At the PBEsol level, the (010) surface of ordered In0.6Al0.4P0.4As0.6 (Cm) (thickness t = 6.2 Å) shows a calculated E_gap of 0.5 eV.
At the HSE06@PBE level, Y2Cl3 (C2/m) shows a calculated E_gap of 1.3 eV. Measurements on Y2Cl3 (C2/m) find an optical gap of 1.14 eV (at room temperature, from optical reflectance, on a pressed powder).
At the PBE level, the (110) surface of AlSb (F-43m) (thickness t = 6.6 Å) (remark: doubtful: the gap is so narrow that the bands may be crossed or inverted) shows a calculated E_gap of 0.0 eV. Measurements on bulk AlSb (zincblende, F-43m) find a band gap of 1.6 eV (0 K).
According to PBEsol, the (10-10) surface of wurtzite ZnTe (P63mc) (thickness t = 11.1 Å) has a calculated E_gap of 1.7 eV. As measured, ZnTe (P63mc) has a band gap of 2.3 eV (nanostructure, micro-photoluminescence of single nanowires at room temperature).
According to PBE, the (010) surface of In2GaSb2As (Cm) (9.0 Å film) has a calculated E_gap of 0.8 eV.
According to HSE06@PBE, a sheet of MoW3S4Se4 has a calculated E_gap of 2.2 eV.
According to PBE, MoB4 (Immm) has a calculated E_gap of 0.0 eV.
At the LDA level, the (11-20) surface of ordered AlP0.2As0.6Sb0.2 (R3m) (thickness t = 4.0 Å) shows a calculated E_gap of 2.0 eV.